Simulation summary

According to DFT-PBEsol, CuSr2O3 (Immm, No. 71) (remark: without LO-TO splitting) has a highest-frequency Γ mode without LO–TO splitting of 529 cm-1.
According to PET-OMat-S (machine-learned potential), TiWRuNi (F-43m) (remark: without LO-TO splitting) has a highest-frequency Γ mode without LO–TO splitting of 213 cm-1.
At the DFT-PBEsol level, Ti2RuCu (P4mm) (remark: without LO-TO splitting) shows a highest-frequency Γ mode without LO–TO splitting of 304 cm-1.
In experiments on unstrained BP (zinc blende, F-43m), the highest zone-centre phonon is 794 cm⁻¹ (300 K, Raman scattering). At the DFT-PBEsol level, c-BP (biaxial ε_∥ = -1.2%, (001) plane) (remark: without LO-TO splitting) shows a highest-frequency Γ mode without LO–TO splitting of 827 cm-1.